rVV10 predicts that GeBiGa3Te7 (P3m1, trigonal) has a cell volume per atom of 30.0 Å3/atom. PBE+D3(BJ) predicts that Li6PBi (P-6m2) has a cell volume per atom of 16.6 Å3/atom. DFT-PBE predicts that NbZrSi2O8 (I-4m2, tetragonal) has a cell volume per atom of 11.0 Å3/atom. DFT-PBE predicts that pyrochlore Lu2Ti2O7 (-3% biaxial strain parallel to (001)) has a cell volume per atom of 11.2 Å3/atom. EAM (force field) gives NiCu (Cmmm) a cell volume per atom of 11.6 Å3/atom. r²SCAN+D3(BJ) gives ZrBr4 (P2/c) (-1.5% biaxial strain in the (001) plane) a cell volume per atom of 31.8 Å3/atom. Stillinger-Weber (force field) predicts that Hg3SeTe2 (Imm2, orthorhombic) has a cell volume per atom of 31.7 Å3/atom. DFT-PBEsol gives CeIr5 (P6/mmm, hexagonal) a cell volume per atom of 17.1 Å3/atom. Experimentally, it has a volume of 17.43 Å³/atom (diffraction). DFT-PBEsol predicts that Pt3PdSi4 (Pm, monoclinic) (+1% biaxial strain parallel to (010)) has a cell volume per atom of 14.9 Å3/atom. DFT-PBEsol gives Sn3SSe2 (P-3m1, trigonal) (under an applied pressure of 1.5 GPa) a cell volume per atom of 24.7 Å3/atom. DFT-PBE predicts that ordered TiW0.5Mo0.5Si2 (Pm, monoclinic) has a cell volume per atom of 14.6 Å3/atom. PET-MAD-S 1.6 (machine-learned potential) predicts that ordered HgS0.6Se0.4 (R3m, rhombohedral) has a cell volume per atom of 27.6 Å3/atom. r²SCAN+rVV10 predicts that ordered HfS1.75Se0.25 (P3m1, trigonal) has a cell volume per atom of 22.7 Å3/atom. DFT-PBE predicts that ordered Ga0.5Al0.5As (P3m1, trigonal) (+3.6% biaxial strain parallel to (0001)) has a cell volume per atom of 25.0 Å3/atom. rev-vdW-DF2 predicts that PbSi3C (C2/m, monoclinic) (under an applied pressure of 8 GPa) has a cell volume per atom of 16.6 Å3/atom. PBE+D3 gives Se (P3121, trigonal) a cell volume per atom of 25.9 Å3/atom. Measurements on Se (P3121) find a volume of 27.10 Å³/atom (diffraction). r²SCAN+D3(BJ) gives HfTi4S3Se7 (P3m1) (+2.4% biaxial strain in the (0001) plane) a cell volume per atom of 22.4 Å3/atom. PBE+U predicts that Ca2CrOF6 (Cc, monoclinic) has a cell volume per atom of 12.8 Å3/atom. PET-MAD-S 1.6 (machine-learned potential) predicts that RbKMg2F6 (P4/mmm) has a cell volume per atom of 12.9 Å3/atom. DFT (LDA) predicts that Sb (Fm-3m, cubic) has a cell volume per atom of 26.4 Å3/atom. When it is measured, the volume is 24.49 Å³/atom (diffraction). MACE-MPA-0+D3(BJ) (machine-learned potential) predicts that HfSn2GeO8 (P2/m) has a cell volume per atom of 11.7 Å3/atom. DFT-r2SCAN predicts that TlAlO2 (Fd-3m, cubic) has a cell volume per atom of 16.0 Å3/atom. Measurements on TlAlO2 (R-3m) find a volume of 14.90 Å³/atom (diffraction). WC predicts that RbO (F-43m) has a cell volume per atom of 29.9 Å3/atom. PET-OMat-S (machine-learned potential) gives fluorite-type SrF2 (+0.5% biaxial strain parallel to (110)) a cell volume per atom of 16.9 Å3/atom. Experiment gives unstrained SrF2 (Fm-3m) a volume of 15.54 Å³/atom (diffraction).